Computed values

r2SCAN+rVV10 predicts that Cu3CaGe4O12 (Im-3) has a largest spin moment on one atom of 0.685 μB. Experiment gives it an ordered moment of 1.1 μB (polycrystal, for Cu, 5 K, SQUID saturation magnetization per Cu).

HSE12s gives a (010)-oriented film of VCa2O4 (slab thickness of about 14 Å, surface indexed in the ordered cell) a largest spin moment on one atom of 0.869 μB.

DFT (r2SCAN) gives neptunia (Fm-3m) a largest spin moment on one atom of 2.694 μB.

optB88-vdW predicts that the (110) facet of AlAu3Mn2 (P4mm) (film thickness 4.8 Å) has a largest spin moment on one atom of 4.228 μB.